Task: estimate the DFT-r2SCAN result for monoclinic Na2ZnSn3 (Cm).
Answer: volume per atom 26 A^3/atom

Q: What does DFT-r2SCAN give for tetragonal CoRu8 (I4/mmm)?
A: The volume per atom is 13 A^3/atom.

Task: estimate the DFT-r2SCAN result for NiPt2 (Pnma).
Answer: volume per atom 14 A^3/atom

Q: What does DFT-HSE06 give for rhombohedral Sr3Nb2O8 (R-3m)?
A: The volume per atom is 16 A^3/atom.

Q: What does DFT-r2SCAN give for orthorhombic TaMo (Cmmm)?
A: The volume per atom is 17 A^3/atom.

Q: What does DFT-r2SCAN give for orthorhombic Y3RuO7 (C2221)?
A: The volume per atom is 13 A^3/atom.

Q: What does HSEsol give for LiAlMo2O8 (P-1)?
A: The volume per atom is 12 A^3/atom.
In the lab, LiAlMo2O8 (P-1) shows a volume of 12.83 Å³/atom (diffraction).

Q: What does r2SCAN+D4 give for zircon-type LuVO4 (I41/amd)?
A: The volume per atom is 13 A^3/atom.
As measured, it has a volume of 12.80 Å³/atom (298 K, diffraction).

Task: estimate the r2SCAN+U result for monoclinic TlMoF4 (C2/c).
Answer: volume per atom 16 A^3/atom

Task: estimate the DFT-r2SCAN result for trigonal Ti5Mn7 (P-3m1).
Answer: volume per atom 14 A^3/atom

Task: estimate the r2SCAN+rVV10 result for orthorhombic Sr3AlAs3 (Cmce).
Answer: volume per atom 28 A^3/atom
Experiment gives Sr3AlAs3 (Cmce) a volume of 28.48 Å³/atom (200 K, diffraction).

Q: What does DFT-r2SCAN give for orthorhombic SrPdAu (Imma)?
A: The volume per atom is 21 A^3/atom.

Task: estimate the DFT-r2SCAN result for CoB (Pnma).
Answer: volume per atom 8 A^3/atom
In the lab, it shows a volume of 7.86 Å³/atom (diffraction).

Task: estimate the r2SCAN+U result for tetragonal GaNbO4 (I41md).
Answer: volume per atom 11 A^3/atom
Measurements on GaNbO4 (C2) find a volume of 12.59 Å³/atom (diffraction).

Q: What does optB86b-vdW give for rhombohedral Zn2In2S5 (R3m)?
A: The volume per atom is 22 A^3/atom.
Experiment gives Zn2In2S5 (R3m) a volume of 22.00 Å³/atom (diffraction).

Task: estimate the r2SCAN+rVV10 result for Cu2CdGeTe3Se (Cm).
Answer: volume per atom 27 A^3/atom

Q: What does DFT (LDA) give for pilsenite (Bi4Te3)?
A: The volume per atom is 33 A^3/atom.
In the lab, it shows a volume of 34.22 Å³/atom (diffraction).

Task: estimate the r2SCAN+rVV10 result for tetragonal ZnP4 (P41212).
Answer: volume per atom 18 A^3/atom

Q: What does r2SCAN+rVV10 give for YMoB4 (Pbam)?
A: The volume per atom is 11 A^3/atom.
As measured, YMoB4 (Pbam) has a volume of 10.51 Å³/atom (diffraction).

Task: estimate the rev-vdW-DF2 result for tetragonal RbCaSb (P4/nmm).
Answer: volume per atom 40 A^3/atom

Q: What does vdW-DF-cx give for tetragonal Ta3NbSe2 (P4mm)?
A: The volume per atom is 18 A^3/atom.

Q: What does vdW-DF3-opt2 give for orthorhombic ZrSb (Cmcm)?
A: The volume per atom is 23 A^3/atom.

Task: estimate the DFT-r2SCAN result for Au4Tl2Sb (P-1).
Answer: volume per atom 25 A^3/atom

Q: What does DFT-r2SCAN give for MnPt2Se6 (P-31m)?
A: The volume per atom is 23 A^3/atom.